claudetite (arsenious oxide)
functional: r2SCAN0
volume: 16.2 A^3/atom
experimental value: volume = 16.34 Å³/atom (298 K, diffraction)